First-principles data

DFT (PBEsol) run on zinc-blende GaAs (space group F-43m), S substituting for As, 1 in 16 finished: calculated widest gap near the Fermi level = 0.263 eV, calculated gap between filled and empty levels = 0.000 eV [experimental value: undoped GaAs (F-43m): band gap 1.43 eV (bulk)]
DFT (PBE) run on AlBAs2 (space group #115), Si on the B site (SiB), 12.5% Si substitution finished: calculated widest gap near the Fermi level = 0.547 eV, calculated gap between filled and empty levels = 0.000 eV
r2SCAN meta-GGA run on ordered W0.5Mo0.5Te2, Bi on the Te site (BiTe) (next to 2 Mo and 1 W) in a sheet, sublattice concentration 1/24 finished: calculated widest gap near the Fermi level = 1.050 eV, calculated gap between filled and empty levels = 0.000 eV
DFT-LDA run on GaP (space group R3m), Zn substituting for Ga, under +1.6% of biaxial strain in the (111) plane, 1 in 16 finished: calculated widest gap near the Fermi level = 0.797 eV, calculated gap between filled and empty levels = 0.000 eV [experimental value: undoped GaP (phase not stated): band gap 2.25 eV (298 K, from conductivity slope or optical absorption edge, not stated which)]
DFT (PBEsol) run on cubic perovskite cesium cadmium fluoride (space group #221), Al on the Cd site (AlCd), 14.3% Al substitution finished: calculated widest gap near the Fermi level = 3.158 eV, calculated gap between filled and empty levels = 0.000 eV
DFT (PBE) run on defect chalcopyrite cadmium thioaluminate, neutral vacancy on the Al sublattice (VAl) (site 1 of 2), 35-atom host supercell finished: calculated widest gap near the Fermi level = 1.370 eV, calculated gap between filled and empty levels = 0.000 eV [experimental value: undoped CdAl2S4 (I-4): band gap 3.82 eV (single crystal, 295 K, transmittance and reflectance)]
DFT (PBE) run on BaCoF4 (space group #36), neutral Cu in an interstitial position (Cu_i), 24-atom host supercell finished: calculated widest gap near the Fermi level = 0.410 eV, calculated gap between filled and empty levels = 0.092 eV
PBE0@PBE run on CdAl2HfO6 (space group P-3m1) finished: calculated widest gap near the Fermi level = 4.137 eV, calculated gap between filled and empty levels = 4.137 eV
PW91 run on ordered HfGe0.5Si0.5O4 (space group #82) finished: calculated widest gap near the Fermi level = 4.565 eV, calculated gap between filled and empty levels = 4.565 eV
PBE0 run on AgCdVO4 (space group #62), Mg on the Ag site (Mg_Ag), sublattice concentration 1/4 (remark: doubtful: the moment doesn't fit the electron count, so bands are partly filled on this k-mesh) finished: calculated widest gap near the Fermi level = 2.513 eV, calculated gap between filled and empty levels = 0.000 eV, net spin moment of the cell = 0.500 μB, largest spin moment on one atom = 0.515 μB
r2SCAN meta-GGA run on tetragonal lead titanate (space group #99), neutral vacancy on the Pb sublattice (VPb), +2% biaxial strain in the (001) plane, 40-atom supercell finished: calculated widest gap near the Fermi level = 2.238 eV, calculated gap between filled and empty levels = 0.000 eV
DFT (PBEsol) run on GaSc3N4 (space group P-43m) finished: calculated widest gap near the Fermi level = 1.944 eV, calculated gap between filled and empty levels = 1.944 eV
WC run on HfZrO4 (space group P21/m) finished: calculated widest gap near the Fermi level = 4.184 eV, calculated gap between filled and empty levels = 4.184 eV
DFT (PBEsol) run on ordered Cd0.5Hg0.5Se0.75Te0.25 (space group #6), neutral vacancy on the Te sublattice (VTe), 32-atom host supercell finished: calculated widest gap near the Fermi level = 0.627 eV, calculated gap between filled and empty levels = 0.627 eV
RPBE run on SnSi2 (space group I-4m2), Al substituting for Sn, 1 in 10 finished: calculated widest gap near the Fermi level = 0.302 eV, calculated gap between filled and empty levels = 0.000 eV
HSE06 hybrid DFT run on ordered Sc0.25Al0.75N (space group #221), neutral Sc-on-Al antisite defect (ScAl), 32-atom host supercell finished: calculated widest gap near the Fermi level = 2.699 eV, calculated gap between filled and empty levels = 2.699 eV
HSE06 hybrid DFT run on ordered Mg0.5Cd0.5S (space group #166), neutral Mg-on-Cd antisite defect (MgCd), 28-atom host supercell finished: calculated widest gap near the Fermi level = 2.513 eV, calculated gap between filled and empty levels = 2.513 eV
HSEsol run on Al3P2As (space group P3m1), Sb substituting for As, 1 in 4 finished: calculated widest gap near the Fermi level = 1.501 eV, calculated gap between filled and empty levels = 1.501 eV
PBE0@PBE run on ordered Sn0.5Si0.5O2 (space group #65), N on the O site (NO) (4-fold site), 25% N substitution finished: calculated widest gap near the Fermi level = 3.495 eV, calculated gap between filled and empty levels = 3.495 eV, net spin moment of the cell = 1 μB, largest spin moment on one atom = 0.313 μB
HSE06@PBE run on BN (boron nitride) (space group #187) finished: calculated widest gap near the Fermi level = 5.633 eV, calculated gap between filled and empty levels = 5.633 eV [experimental value: optical gap 6.04 eV (deep-UV cryogenic micro-photoluminescence of the exciton)]
HSE06@PBE run on SeO2 (selenium dioxide) (space group #26), P on the O site (PO) (site 1 of 3), sublattice concentration 1/16 (remark: doubtful) finished: calculated widest gap near the Fermi level = 1.514 eV
SCAN run on SiCO4 (space group #20), neutral O self-interstitial (O_i), 24-atom host supercell finished: calculated widest gap near the Fermi level = 5.679 eV, calculated gap between filled and empty levels = 5.679 eV
HSE03 run on ordered Rb0.75Cs0.25Cl0.75I0.25 (space group #221), Te on the I site (TeI), sublattice concentration 1/4 finished: calculated widest gap near the Fermi level = 3.119 eV, calculated gap between filled and empty levels = 0.975 eV, net spin moment of the cell = 1 μB, largest spin moment on one atom = 0.467 μB
r2SCAN meta-GGA run on OsAl2 (space group #139), Hg on the Al site (HgAl), doped at 1 in 32, biaxially strained by -1.6% in the (001) plane finished: calculated widest gap near the Fermi level = 0.349 eV, calculated gap between filled and empty levels = 0.000 eV